Computed values

hexagonal BaI₂ by r2SCAN -> volume 42.7 Å³ per atom; vs experimental value: BaI2 (Pnma): volume = 42.18 Å³/atom (diffraction)
NaPb₅ (space group #65) by r2SCAN -> volume 30.0 Å³ per atom
K₂P₂S₆ (space group #71) by r2SCAN -> volume 26.5 Å³ per atom
TiGeO₄ (space group #31) by r2SCAN -> volume 9.9 Å³ per atom
Li₃InTe₂I₂ (space group #166) by r2SCAN+rVV10 -> volume 26.7 Å³ per atom
Li3UO4 (space group Pm-3m) by r2SCAN+U -> volume 10.1 Å³ per atom
CsRh₂Ge₂ (space group #139) by r2SCAN+rVV10 -> volume 24.5 Å³ per atom
Tb₂RhSi₃ (space group #191) by r2SCAN -> volume 19.2 Å³ per atom
LiTlO₂ (space group #141) by vdW-DF-cx -> volume 12.0 Å³ per atom
Li₂CoRhS₄ (space group #164) by r2SCAN -> volume 15.0 Å³ per atom
Tl3PO3S (space group R-3) by r2SCAN+rVV10 -> volume 20.6 Å³ per atom
LaPS (space group #62) by r2SCAN -> volume 23.4 Å³ per atom
SrGa₂SbH₂ (space group #8) by r2SCAN -> volume 21.0 Å³ per atom
AuGeAs₂Te₅ (space group #10) by r2SCAN+rVV10 -> volume 29.0 Å³ per atom
Cs2GeF6 (space group Fm-3m) by HSE06 -> volume 21.1 Å³ per atom; vs experimental value: volume = 20.18 Å³/atom (diffraction)
LiAgI₂ (space group #122) by r2SCAN -> volume 34.1 Å³ per atom
Li₂CaTiO₄ (space group #152) by r2SCAN -> volume 11.8 Å³ per atom
BaSr2Cu6Al3 (space group P-3m1) by PBEsol -> volume 21.2 Å³ per atom
KSbF₆ (space group #148) by r2SCAN+rVV10 -> volume 14.2 Å³ per atom
Co₃SiP₅ (space group #31) by PBEsol -> volume 12.6 Å³ per atom
ScSBr (space group Cmcm) by r2SCAN -> volume 29.1 Å³ per atom
Ba₂AuHgSb₂ (space group #187) by r2SCAN+rVV10 -> volume 31.9 Å³ per atom
Ca3SiBr (space group P3m1) by r2SCAN -> volume 31.9 Å³ per atom
PbB2O3F2 (space group P31m) by r2SCAN+rVV10 -> volume 10.2 Å³ per atom
Ta5Mo2 (space group I4/mmm) by r2SCAN -> volume 17.2 Å³ per atom
Tb₆MgO₆Cl₈ (space group #164) by r2SCAN -> volume 20.7 Å³ per atom
Th₃Sb (space group #82) by r2SCAN -> volume 32.0 Å³ per atom
Mg₂(CO₃)I₂ (space group #150) by r2SCAN -> volume 21.2 Å³ per atom
CsRb2AlF6 (space group P4/nmm) by r2SCAN -> volume 17.9 Å³ per atom
AlTa₂N₃ (space group #160) by r2SCAN -> volume 10.7 Å³ per atom
Th4In3 (space group I-43d) by r2SCAN -> volume 31.3 Å³ per atom
NaMgN (space group Pnma) by r2SCAN -> volume 12.2 Å³ per atom